Calculations on Co2MnGe in Fm-3m with PBEsol yield a density of states within about 0.2 eV of the Fermi energy of 0.321 states/eV per atom, a ⟨v_F⟩ of 5.013 10⁵ m/s, a spin polarization ratio near the Fermi energy of 97.59 % and a max. atomic spin moment m_s of 2.906 Bohr magnetons. When it is measured, the ordered moment is 3.6 μB (L21, for Mn).
Calculations on AgCoO2 in R-3m with PET-OMat-S+D3(BJ) (machine-learned potential) (remark: without LO-TO splitting) yield a highest-frequency Γ mode without LO–TO splitting of 673 cm^-1.
With PBE, we obtain for BaSrHfSnO6 in P4/n a formation energy of -2.8 eV per atom.
Calculations on Mn2CrAs2O9 in Iba2 with r2SCAN yield a net spin moment of 0.0 μ_B/atom.
Calculations on LaYAl2O6 in Imm2 (+0.5% biaxial strain in the (001) plane) with HSE06@PBE yield a computed min. direct gap of 6.124 eV.
With PBEsol, we obtain for In4AlP2Sb3 in R3m a cell volume per atom of 30 Å³ per atom.
Calculations on RuCo6Ni in Pm (-1.5% uniaxial strain along [001]) with PBEsol yield a cell parameter a of 4.329 Å, a unit cell dimension b of 2.484 Å, a lattice parameter c of 8.085 Å, a mass per unit volume of 9.943 g/cc, an average nearest-neighbour interatomic distance of 2.422 Å and a minimum first-shell distance around Co of 2.398 Å.
With r2SCAN, we obtain for cubic RbCaF3 a cell volume per atom of 18 Å³ per atom. Measurements on RbCaF3 (Pm-3m) find a volume of 17.56 Å³/atom (diffraction).
With PBEsol, we obtain for TaNbO5 in P2/m (at 20 GPa) a cell volume per atom of 11 Å³ per atom.
With PET-OMat-S (machine-learned potential), we obtain for Sc2YAlN4 in Cm a bulk elastic modulus of 167 GPa.
Calculations on Y2CdS4 in I-42d with PET-OMAD-S (machine-learned potential) yield a G_H of 25.56 GPa, a VRH Young's modulus of 63.62 GPa, a single-crystal elastic constant C11 of 71.34 GPa, a single-crystal elastic constant C12 of 8.53 GPa, a single-crystal elastic constant C13 of 33.94 GPa and a single-crystal elastic constant C33 of 96.94 GPa.
With optB88-vdW, we obtain for Mg2ZnO3 in P-3m1 (-0.5% biaxial strain in the (11-20) plane) a computed energy band gap of 3.1 eV.